Ba4SiAs4 (P-43n): theory against experiment

Volume. Experiment gives 32.73 Å³/atom (diffraction). Calculations give 32.86 Å³/atom with r2SCAN+rVV10.